Simulation summary

Task: estimate the r2SCAN0 result for Ba2LuPO6 (No. 225).
Answer: calculated electronic band gap 7.51 eV

Q: What does PET-OMAD-S (machine-learned potential) give for TaW2 (Cmcm) (on the lattice of TaNb2)?
A: The lowest Γ-point phonon frequency excluding acoustic modes (imaginary reported as negative) is 104.4 cm^-1.

Task: estimate the OFR2 result for barium aluminum niobate (No. 225) (remark: doubtful).
Answer: electron effective mass 1.02 m_e

Q: What does LDA+U give for Cu2ZnSiSe2Te2 (Fmm2) (+2% uniaxial strain along [001])?
A: The atomic volume is 22.7 Å^3/atom.

Task: estimate the DFT-PBEsol result for manganese aluminum (No. 123).
Answer: lattice parameter along the a axis 2.949 angstrom, c 2.844 angstrom, theoretical density 5.501 g/cm3, mean distance to the closest neighbouring atom 2.524 angstrom, minimum distance from Al to its nearest neighbors 2.524 angstrom and longest Al bond length in the first coordination shell 2.524 angstrom
In experiments on it, a = 2.773, c = 3.608 Å (powder, synchrotron X-ray diffraction). In experiments on MnAl (τ (L1_0), P4/mmm), the density is 5.2 g/cm³.

Task: estimate the SevenNet-0 (machine-learned potential) result for NaIn3Sb2Te2 (No. 115) (remark: without LO-TO splitting).
Answer: highest optical phonon frequency at Γ 181 cm^-1

Task: estimate the DFT-PBEsol result for In2AlP2As (Cm).
Answer: lowest Γ-point phonon frequency excluding acoustic modes (imaginary reported as negative) 42.46 cm^-1

Task: estimate the DFT-r2SCAN result for Sr3Ca3Pt3Ag2Au (No. 5) (biaxially strained by +2.4% in the (100) plane).
Answer: density of states within about 0.4 eV of the Fermi energy 0.389 states/eV per atom, strain energy 8.789 meV/atom and average in-plane stress (tensile positive) 2.111 GPa

Task: estimate the DFT-r2SCAN result for Zr3GeO8 (No. 215).
Answer: electron effective mass 2.33 m_e

Q: What does DFT-HSE06 give for InGaS2 (No. 140)?
A: The calculated minimum direct band gap is 0.627 eV and the reciprocal of the direction-averaged inverse hole effective mass is 0.450 m_e.

Q: What does HSEsol give for γ-indium monoselenide (biaxially strained by -2% in the (0001) plane)?
A: The calculated minimum direct band gap is 1.439 eV.
Measurements on unstrained InSe (rhombohedral, R3m) find a smallest direct gap of 1.35 eV.

Q: What does mBEEF give for SrPt2Ga3 (No. 191)?
A: The atomic volume is 18.6 Å^3/atom.

Task: estimate the PET-OMat-S (machine-learned potential) result for TiSi5C6 (No. 156).
Answer: elastic tensor component C44 68.92 GPa and Hill-averaged Poisson ratio 0.245

Task: estimate the DFT-PBEsol result for RbMg4P2As (No. 123) (+3.6% strain along [100], no Poisson relaxation) (remark: without LO-TO splitting).
Answer: highest optical phonon frequency at Γ 347 cm^-1

Task: estimate the DFT-PBEsol result for LuO2 (No. 12).
Answer: lowest Γ-point phonon frequency excluding acoustic modes (imaginary reported as negative) 101.9 cm^-1, orientationally averaged electronic relative permittivity εr,∞ 4.338 and direction-averaged n(0) 2.083

Q: What does DFT-PBEsol give for Cs2K2OI2 (No. 139)?
A: The static dielectric constant κ is 7.0.